tetragonal PbZnTe2 (P-4m2) was studied in GW (G₀W₀@PBE), where its calculated smallest valence-to-conduction band gap at the same k-point equals 1.777 eV.
orthorhombic GaSbSe3 (Pnma) was studied in r2SCAN0, where its calculated smallest valence-to-conduction band gap at the same k-point equals 2.437 eV.
SnGe2SiO8 (C2/m) was studied in HSE06@PBE, where its calculated smallest valence-to-conduction band gap at the same k-point equals 3.827 eV.
SrTiO3 (R3m) (on the lattice of BaTiO3) was studied in HSE06, where its calculated smallest valence-to-conduction band gap at the same k-point equals 4.503 eV. In experiments on unstrained SrTiO3 (cubic perovskite, Pm-3m), the smallest direct gap is 3.77 eV (single crystal, 300 K, spectroscopic ellipsometry).
In3Al2P5 (I-4m2) (+1% biaxial strain in the (001) plane) was studied in PBEsol, where its calculated smallest valence-to-conduction band gap at the same k-point equals 1.193 eV. In experiments on In3Al2P5 (alloy, P63mc), the band gap is 2.23 eV (nanostructure, 300 K, photoluminescence).
Within PBEsol, YGaAlN3 (C2/m) (on the lattice of YScAlN3) is found to have a calculated smallest valence-to-conduction band gap at the same k-point of 1.802 eV.
Within HSEsol, KBiSn2O6 (Fm-3m) is found to have a calculated smallest valence-to-conduction band gap at the same k-point of 2.446 eV.
Within HSE06, trigonal InGaP2 (P3m1) is found to have a calculated smallest valence-to-conduction band gap at the same k-point of 1.418 eV. In the lab, Ga0.5In0.5P (alloy, F-43m) shows a band gap of 1.9 eV (298 K, direct, random alloy (disordered Ga/In)).
Bi2Te3 (R-3m) (+1.5% biaxial strain in the (0001) plane) was studied in GW (G₀W₀@PBEsol), where its calculated smallest valence-to-conduction band gap at the same k-point equals 0.369 eV. Experiment gives unstrained Bi2Te3 (R-3m) a smallest direct gap of 0.18 eV.
Within HSE06@PBE, Zr2SiGeO8 (I-4) is found to have a calculated smallest valence-to-conduction band gap at the same k-point of 6.359 eV.
Within PBEsol, monoclinic Sc2InAl3Mg3O12 (Cm) (under biaxial strain of +1.5% in the (001) plane) is found to have a calculated smallest valence-to-conduction band gap at the same k-point of 3.531 eV.
Within AM05, w-BN is found to have a calculated smallest valence-to-conduction band gap at the same k-point of 8.217 eV. As measured, BN (hexagonal layered, P63/mmc) has a smallest direct gap of 6.36 eV (film, 300 K, photocurrent excitation spectroscopy).
Within HSE06@PBE, monoclinic GeSi3O8 (C2) (under biaxial strain of -2.4% in the (100) plane) is found to have a calculated smallest valence-to-conduction band gap at the same k-point of 6.754 eV.
Within PW91, monoclinic HgIn2As2Br2 (C2) (under +2.25% shear between [001] and [010]) is found to have a calculated smallest valence-to-conduction band gap at the same k-point of 1.106 eV.
monoclinic NiPS3 (C2/m) (under biaxial strain of -0.5% in the (001) plane) was studied in HSE06, where its calculated smallest valence-to-conduction band gap at the same k-point equals 2.987 eV and its largest local magnetic moment (spin contribution) equals 1.490 Bohr magnetons. When unstrained NiPS3 (C2/m) is measured, the band gap is 1.6 eV. When unstrained NiPS3 (monoclinic layered honeycomb, C2/m) is measured, the ordered moment is 1.05 μB (for Ni, quoted from earlier experiment).
A 2D sheet of TiS3 was studied in LDA, where its calculated smallest valence-to-conduction band gap at the same k-point equals 0.187 eV.
Within PBE, cubic CsPbCl3 (Pm-3m) (under biaxial strain of +1.6% in the (111) plane) is found to have a calculated smallest valence-to-conduction band gap at the same k-point of 2.163 eV.
PdSe2O5 (C2/c) (+6.75% shear strain between [001] and [010]) was studied in rev-vdW-DF2, where its calculated smallest valence-to-conduction band gap at the same k-point equals 0.748 eV.
tetragonal PbAl2SnO6 (I-42m) was studied in PBEsol, where its calculated smallest valence-to-conduction band gap at the same k-point equals 1.211 eV.
Within PBE0@PBE, monoclinic CdZnNb2S7 (C2) (under biaxial strain of +1.5% in the (001) plane, other dimensions fixed) is found to have a calculated smallest valence-to-conduction band gap at the same k-point of 2.350 eV.
trigonal Cd2Zn2S3Se (P3m1) was studied in HSE06, where its calculated smallest valence-to-conduction band gap at the same k-point equals 2.255 eV.
Within r2SCAN, rhombohedral RbLaS2 (R-3m) is found to have a calculated smallest valence-to-conduction band gap at the same k-point of 3.215 eV.
tetragonal Sr2ZrTiO6 (P4/mmm) was studied in AM05, where its calculated smallest valence-to-conduction band gap at the same k-point equals 2.121 eV.
Within PBE0@PBE, monoclinic HfPtS4 (P2/m) (under biaxial strain of -3.6% in the (100) plane, other dimensions fixed) is found to have a calculated smallest valence-to-conduction band gap at the same k-point of 2.261 eV.
Within PW91, Ge3Si3N8 (R3) is found to have a calculated smallest valence-to-conduction band gap at the same k-point of 2.862 eV.
CdZn2O3 (P63mc) (+2.4% uniaxial strain along [0001]) was studied in optB88-vdW (remark: doubtful: the gap is so narrow that the bands may be crossed or inverted), where its calculated smallest valence-to-conduction band gap at the same k-point equals 0.128 eV.
Within rVV10, hexagonal GeSb4Te7 (P-3m1) (-2% biaxial strain in the (0001) plane) is found to have a calculated smallest valence-to-conduction band gap at the same k-point of 0.223 eV.
hexagonal Ga2SeS (P-6m2) (under uniaxial strain of -1% in the [1-100] direction) was studied in HSE06@PBE, where its calculated smallest valence-to-conduction band gap at the same k-point equals 1.913 eV.
trigonal NaInBr4 (P3m1) (under uniaxial strain of -0.5% in the [11-20] direction) was studied in HSE06, where its calculated smallest valence-to-conduction band gap at the same k-point equals 0.469 eV.
Lu3NbO7 (Cmcm) (on the lattice of La3NbO7) was studied in PBE, where its calculated smallest valence-to-conduction band gap at the same k-point equals 2.885 eV. Experiment gives unstrained Lu3NbO7 (alloy, Fm-3m) a band gap of 3.8 eV (absorption edge in optical transmission).
Within PBEsol, a 2D sheet of Al3P2N is found to have a calculated smallest valence-to-conduction band gap at the same k-point of 1.878 eV.
KLaSn2O6 (I-42m) (-0.75% biaxial strain in the (001) plane) was studied in r2SCAN, where its calculated smallest valence-to-conduction band gap at the same k-point equals 2.471 eV.